First-principles data

crystal; space group; experiment; functional; volume per atom [Å³ per atom]
YMoSe₃; No. 156; -; PBE+D3(BJ); 25.6
CsCl-type FeCo; -; volume 11.66 Å³/atom (diffraction); MACE-MPA-0 (machine-learned potential); 11.7
Ta₅NbHgSn; No. 25; -; SevenNet-l3i5 (machine-learned potential); 18.9
TiSi2; P21/m; TiSi2 (Fddd): volume 14.14 Å³/atom (diffraction); r²SCAN; 14.2